DFT results

| formula | space group | experiment | functional | mean atomic volume [Å3/atom] |
|---|---|---|---|---|
| ZnBeCu2 | P4/mmm, tetragonal | - | PBE | 11.4 |
| mercury(I) sulfate (Hg2SO4) | P2/c, monoclinic | volume 16.59 Å³/atom (295 K, diffraction) | r²SCAN | 16.9 |